With r²SCAN, we obtain for O3-KCrS2 a mean atomic volume of 20.4 A^3/atom. In experiments on KCrS2 (R-3m), the volume is 19.99 Å³/atom (diffraction). Calculations on a free-standing 2D crystal of Ge2AsP (ε_biax = +1.5% in plane) with SevenNet-0 (machine-learned potential) yield an elastic strain energy of 2.154 meV/atom and an avg. in-plane σ2D (tension > 0) of 0.661 N/m. Calculations on Sr2HfNbO6 (space group P4/mmm) (at 6 GPa) with r²SCAN yield a density of states N(E) averaged over approximately EF ± 0.2 eV of 0.218 states/eV per atom. With MACE-MPA-0+D3(BJ) (machine-learned potential), we obtain for ScAlO3 (space group No. 161) a Voigt–Reuss–Hill shear modulus of 105.2 GPa, a Young's modulus (Voigt–Reuss–Hill average) of 264.9 GPa, a second-order elastic constant C11 of 378.5 GPa, a second-order elastic constant C12 of 166.2 GPa, a second-order elastic constant C13 of 95.04 GPa and a second-order elastic constant C33 of 243.7 GPa. In experiments on ScAlO3 (perovskite, Pnma), the shear modulus is 140 GPa (isotropic aggregate value). With PBEsol+D3, we obtain for In4Te2SeS (space group No. 156) (remark: doubtful: it includes the strain energy of another functional's geometry) a formation energy from the elements of -0.38 eV atom⁻¹. With GGA-PBEsol, we obtain for TlGaNP (space group No. 160) (external pressure of 3 GPa) (remark: doubtful) a mean Fermi speed of 7.819 10⁵ m/s. With GGA-PBE, we obtain for Nb2CSi (space group No. 166) (external pressure of 5 GPa) a mean atomic volume of 13.9 A^3/atom. With GGA-PBEsol, we obtain for Ta2S5 (space group No. 59) (remark: doubtful) a cell length c of 5.601 angstrom. Calculations on PtHgIn (space group No. 156) (under biaxial strain of -2.4% in the (0001) plane) with r²SCAN (remark: doubtful) yield an elastic strain energy of 9.173 meV/atom. Calculations on HfZrO4 (space group No. 11) with GGA-PBE yield a formation energy from the elements of -3.47 eV atom⁻¹. With r2SCAN+rVV10, we obtain for PbMgSe2 (space group No. 187) a formation energy from the elements of -0.76 eV atom⁻¹. Calculations on ZrSiN2O (space group No. 9) with GGA-PBE (remark: doubtful) yield a harmonic mean of the directional hole effective masses of 1.893 m_e.